| compound | space group | method | remark | ΔE$_f$ [eV/atom] | observed |
|---|---|---|---|---|---|
| zinc-blende GaP | F-43m | MACE-MPA-0 (a learned potential that was trained on PBE), at its own relaxed structure and not DFT's | - | -0.4 | formation enthalpy = -103.8 kJ/mol (from red phosphorus) |
| orthorhombic NiSO$_4$ | Cmcm, orthorhombic | revTPSS | - | -1.1 | formation enthalpy = -213 kcal/mol (298 K, dissociation pressure) |
| pyrochlore AgSbO$_3$ | - | r2SCAN+rVV10 | - | -1.2 | - |
| cubic KH | Fm-3m, cubic | PBE0 | - | -0.2 | formation enthalpy = -57.7 kJ/mol (rock-salt, 298 K) |
| cubic SrTiO3 | Pm-3m | rev-vdW-DF2 | - | -3.4 | formation enthalpy = -400.9 kcal/mol, or -3.477 eV/atom (298 K) |
| monoclinic GaCl$_3$ | C2/m, monoclinic | DFT (r2SCAN) | - | -1.3 | formation enthalpy = -525 kJ/mol (298 K, thermochemical tables) |
| La2MgTiO6 | P21/c | r2SCAN+D3 | - | -3.6 | - |
| orthorhombic In$_4$Te$_3$ | Pnnm, orthorhombic | HSEsol | - | -0.4 | formation enthalpy = -235.5 kJ/mol (powder, 298.15 K, bomb calorimetry of the reaction with Te to InTe) |
| chiolite (Na$_5$Al$_3$F$_{14}$) | - | rVV10 | - | -3.4 | formation enthalpy = -7580 kJ/mol (298 K, thermochemical tables) |
| monoclinic KYbW$_2$O$_8$ | C2/c, monoclinic | revPBE+D3 | - | -2.3 | - |
| Ba6SbB3S12 | P21/c | RPBE | it relaxed far from the starting structure | -1.4 | - |
| pyrite-type RhSe$_2$ | Pa-3, cubic | DFT (r2SCAN) | - | -0.5 | - |
| L12 YbIn$_3$ | - | optB88-vdW | - | -0.4 | - |
| cubic MgCr$_2$O$_4$ | Fd-3m, cubic | r2SCAN+U | - | -2.6 | formation enthalpy = -1786.1 kJ/mol, or -2.6445 eV/atom (298 K) |
| D022 VPt$_3$ | I4/mmm, tetragonal | LAK | - | -0.5 | formation enthalpy = -110 kJ/mol (direct synthesis calorimetry at 1473 K) |
| C14 ScFe2 | P63/mmc | PET-OMat (a learned potential that was trained on PBE), at its own relaxed structure and not DFT's | - | -0.2 | - |